First-principles data

When a two-dimensional structure of HfSSe is calculated with HSE06@PBE, the VBM depth below vacuum is 6.1 eV.
We ran DFT-PBEsol on Co3S4 in Fd-3m (+1.5% uniaxial strain along [001], other dimensions held) and found that its theoretical bandgap energy is 0.0 eV.
When NaBiO3 in R3c (started as R3c) is calculated with DFT-PBEsol, the transverse wave speed c_T in a polycrystalline solid is 2.869 km s⁻¹ and the Θ_D (elastic) is 400.6 K.
When Li5PS4Cl2 in Amm2 (-0.5% biaxial strain in the (001) plane) is calculated with DFT-PBE, the theoretical bandgap energy is 2.8 eV.
When RbCsSCl6 in P4/nmm, #129 is calculated with PET-MAD-S 1.6 (machine-learned potential), the average volume per atom is 29 A^3/atom.
We ran optB88-vdW on CdGeS2 in I4/mcm (+1.2% biaxial strain in the (001) plane) and found that its density of states at the Fermi energy is 0.393 states/eV per atom, its strain energy per atom is 0.587 meV atom⁻¹ and its half-trace of the in-plane stress tensor (compression negative) is 0.297 GPa.
When a two-dimensional structure of VAlS4 is calculated with DFT-PBE (remark: doubtful: it includes the strain energy of another functional's geometry), the formation energy per atom is -0.7 eV per atom.
We ran DFT-PBE on Ta5N6 in P63/mcm (+0.8% uniaxial strain along [11-20]) and found that its average volume per atom is 11 A^3/atom. Measurements on unstrained Ta5N6 (P63/mcm) find a volume of 10.92 Å³/atom (diffraction).
We ran PET-MAD-S 1.6 (machine-learned potential) on ordered Ta0.4Nb0.6C in P-6m2, #187 and found that its B_0 is 227 GPa.
When RuHfC in P-62m, #189 is calculated with vdW-DF, the density of states within about 0.2 eV of the Fermi energy is 0.469 states/eV per atom.
We ran rVV10 on 2H-WS2 in P63/mmc (+1.5% biaxial strain in the (0001) plane) (remark: without LO-TO splitting) and found that its highest Γ-point phonon frequency is 410 cm⁻¹. Experiment gives unstrained WS2 (P63/mmc) a highest zone-centre phonon of 438.3 cm⁻¹ (powder, 300 K, infrared reflectance).
When Mg2CaSb2 in P-3m1, #164 is calculated with WC, the VRH shear modulus G is 27.86 GPa, the Young's modulus (Voigt–Reuss–Hill average) is 68.48 GPa, the C11 is 82.81 GPa, the C12 is 28.59 GPa and the C13 is 22.65 GPa.
When NiPdSi2 in Pmn21, #31 is calculated with DFT-PBEsol, the average volume per atom is 13 A^3/atom.
We ran DFT-r2SCAN on hexagonal niobium diboride (-1% uniaxial deformation along [0001]) and found that its theoretical bandgap energy is 0.0 eV. In experiments on unstrained NbB2 (AlB2 type, P6/mmm), the band gap is 0 eV (a metal, no gap).
We ran DFT-PBE on ordered ZnSn0.5Si0.5O3 in R3, #146 (under biaxial strain of +1% in the (0001) plane) and found that its lattice strain perpendicular to the (0001) planes is -0.489 %.
We ran rev-vdW-DF2 on ordered Sn0.5Ge0.5O in Cm, #8 and found that its average volume per atom is 17 A^3/atom.
We ran DFT-HSE06 on a sheet of Sc2SeTe2 (+3% uniaxial strain in its plane, at right angles to a shortest lattice vector, other dimensions held) and found that its VBM depth below vacuum is 5.8 eV.
We ran DFT-PBE on ordered Cd0.5Zn0.5S0.5Se0.5 in P3m1, #156 (under biaxial strain of -0.5% in the (0001) plane) and found that its strain energy per atom is 0.516 meV atom⁻¹ and its half-trace of the in-plane stress tensor (compression negative) is -0.506 GPa.
When NiPd5Co10 in Pm, #6 (-1% uniaxial deformation along [001]) is calculated with DFT-PBEsol, the density of states within about 0.4 eV of the Fermi energy is 0.942 states/eV per atom, the electron spin polarization in an energy window around E_F is -66.10 %, the largest local magnetic moment (spin contribution) is 1.859 Bohr magnetons, the strain energy per atom is 1.161 meV atom⁻¹ and the axial stress under uniaxial loading (tensile positive) is -3.184 GPa.
When ordered In0.5Ga0.5Se in I222, #23 is calculated with vdW-DF, the formation energy per atom is -0.6 eV per atom.
When Ga3Li in Pm-3m, #221 is calculated with WC (remark: doubtful), the average Fermi velocity is 12.14 10⁵ m/s.
We ran vdW-DF-C09 on TiSi2O6 in C2, #5 and found that its formation energy per atom is -2.9 eV per atom.
When ZrSi5C2Ge4 in Cm, #8 is calculated with DFT-PBE, the formation energy per atom is 0.1 eV per atom.
We ran DFT-PBE on Ga2Al3P2As3 in Imm2 (-2% biaxial strain in the (100) plane) and found that its electron effective mass m* is 0.35 m₀.
We ran SevenNet-0 (machine-learned potential) on CuCo in R-3m, #166 and found that its formation energy per atom is 0.1 eV per atom.
When marcasite-type RuAs2 in Pnnm (+1% biaxial strain in the (001) plane) is calculated with SevenNet-l3i5+D3(BJ) (machine-learned potential) (remark: without LO-TO splitting), the highest Γ-point phonon frequency is 298 cm⁻¹.
We ran PBE+D3(BJ) on ordered HgS0.6Se0.4 in R3m, #160 (remark: doubtful: it includes the strain energy of another functional's geometry) and found that its formation energy per atom is -0.2 eV per atom.
We ran DFT-PBEsol on ferroelectric LiNbO3 in R3c and found that its lowest ω_opt(Γ) (< 0 if imaginary) is 147.9 cm⁻¹, its mean clamped-ion dielectric constant is 5.447, its static refractive index n(0) averaged over directions is 2.334 and its birefringence Δn (n_e − n_o) is -0.040. Experimentally, it has an electronic permittivity of 4.5 (single crystal, at 1060 nm, square of refractive index at 1.06 um), a refractive index of 2.2 (at 1550 nm) and a size of the birefringence of 0.09 (single crystal, at 589 nm).
We ran GLLB-SC on ordered Ga0.75Al0.25P0.25As0.75 in Cm, #8 (under biaxial strain of +0.8% in the (010) plane) and found that its directionally averaged hole effective mass (harmonic mean) is 0.198 m₀.
We ran DFT-PBEsol on ordered ZnSn0.5Ge0.5O3 in R3, #146 (-1.5% uniaxial deformation along [0001]) and found that its electron effective mass m* is 0.20 m₀.
When Ta3VO10 in Amm2 (+1.5% shear strain between [001] and [100]) is calculated with DFT-PBEsol (remark: doubtful), the shortest O nearest-neighbour distance is 1.685 angstrom.
We ran optB88-vdW on Co9PtFeMn in P3m1, #156 (remark: doubtful: it includes the strain energy of another functional's geometry) and found that its formation energy per atom is 0.0 eV per atom.